Calculated properties

orthorhombic scandium molybdate; r²SCAN; calculated Kane energy parameter of the lowest vertical band-to-band transition 0.16 eV
chalcopyrite zinc germanium phosphide (space group I-42d), carriers: holes; a thermal average over PBEsol's bands (fitted to HSE06's, with spin-orbit coupling); hole transport effective mass m*σ from HSE06 bands 0.449 m_0
PZT 50/50 (Pb2ZrTiO6) (space group P4mm); PBE0; optical dielectric constant 5.31; lowest optical phonon frequency ω_opt(Γ) 46 cm-1; ω_max(Γ) with LO–TO splitting 846 cm-1; vs experiment: PbZr0.5Ti0.5O3 (perovskite, P4mm): electronic permittivity 5.64 (film, spectroscopic ellipsometry)
strontium gallium phosphide Sr3Ga2P4 (space group C2/c); perturbation theory (r2SCAN+U); ε∞ (AMSET input) 8.2
actinium manganese oxide Ac2MnO5 (space group Pnma); r²SCAN; density 9.04 g/cc; ΔE vs. competing phases 7 meV per atom; cohesive energy 6.19 eV atom⁻¹
zirconium tin phosphide Zr5Sn3P (space group P6_3/mcm); r²SCAN; ΔHf -0.9 eV atom⁻¹
Bi2 S2 Se1 (space group Pnma), wavelength: 940, thickness: 800, diameter: 10, bias: 2.8, gap: HSE06, bands: hse06; a photodiode's simulation (drift-diffusion, with HSE06's gap and carriers and r2SCAN+rVV10's spectrum); photodiode f_3dB 2.72 GHz; quantum efficiency η at λ = 940 nm 33 %; efficiency-bandwidth product 0.90 GHz; J_sat 4983.7 A/cm²
sodium mercury tin selenide Na2HgSnSe4 (space group I-4); r²SCAN; shear modulus μ 7 GPa; Young's modulus of elasticity 19 GPa
hafnium silicon selenide (HfSiSe) (space group P4/nmm); r²SCAN; density 8.23 g/cc; ΔE vs. competing phases -38 meV per atom; cohesive energy 5.65 eV atom⁻¹; density of states at the Fermi energy 0.16 per eV per atom; vs experiment: density 8.65 g/cm³ (tetragonal, X-ray density)
T2-MgAl2C2; r2SCAN+rVV10; ΔHf -0.2 eV atom⁻¹
intermetallic MnNi4Zn3 (space group I4/mmm); r²SCAN; shear modulus μ 49 GPa; Young's modulus of elasticity 135 GPa
B1 C2 Y2 (space group I4/mmm); phonons alone in r2SCAN, at 300 K; electronic mean free path ℓ at T = 300 K from r²SCAN, with any spin–orbit coupling correction included 5.1 nm; ρph(300 K) from r2SCAN with any SOC correction 30.99 μΩ·cm
thallium dysprosium telluride TlDyTe2 (space group R-3m); HSE (remark: 4f levels left out); calculated electronic band gap 1.1 eV
As2 Se1 Te2 (space group R-3m), temperature: 300, mass of: As, mass: 209.0; Boltzmann equation in r2SCAN+D4, with As's mass set to 209; average frequency-normalised phonon broadening at 300 K from Boltzmann transport in r2SCAN with a modified mass for one element 15 %
scandium zirconium nitride Sc8ZrN6 (space group R-3); r2SCAN with the coupling to phonons; Sommerfeld constant from r2SCAN with any spin-orbit coupling correction included 14.82 mJ/(mol K²)
Au2InGa2 (space group P-3m1); r2SCAN+rVV10, from the Fermi surface; ⟨ωp⟩ 7.86 eV
S1 Sb3 Sc4 (space group Cmmm); r2SCAN+rVV10, harmonic; lowest Γ-point optical phonon frequency (r2SCAN, negative if imaginary) 80 cm-1; highest zone-centre mode frequency from r²SCAN, neglecting LO–TO splitting 267 cm-1; softest cell-doubling zone-boundary phonon in r2SCAN (imaginary frequencies given as negative) 53 cm-1; largest imaginary phonon frequency (r2SCAN, given as negative, 0 if none) 0 cm-1; r²SCAN maximum phonon frequency ω_max 267 cm-1; mean vibrational frequency from the r²SCAN functional 165 cm-1
MgZn2Se3 (space group Cc); HSE; calculated electronic band gap 2.7 eV
As4 Cd2 Ge1 Sn1 (space group I-4); r2SCAN+rVV10; shear modulus μ 28 GPa; Young's modulus of elasticity 72 GPa
Ge1 Mg1 O6 Te1 (space group P4_2nm); r²SCAN; density 5.75 g/cc; ΔE vs. competing phases 6 meV per atom; cohesive energy 4.55 eV atom⁻¹
Ag2 Cd1 Ge1 S3 Se1 (space group Cm); r2SCAN+rVV10; density 5.12 g/cc; ΔE vs. competing phases 18 meV per atom; cohesive energy 3.35 eV atom⁻¹
Al2 Se1 Te2 (space group Imm2); r2SCAN's bands fitted to HSE06's (with spin-orbit coupling); HSE06+SOC band gap of the bands used 2.58 eV
TiSnSb (space group Fddd); r²SCAN; mean atomic volume 22 Å³/atom; vs experiment: volume 21.56 Å³/atom (diffraction)
intermetallic Ti2NbHg (space group P4/mmm); r²SCAN; mean atomic volume 18 Å³/atom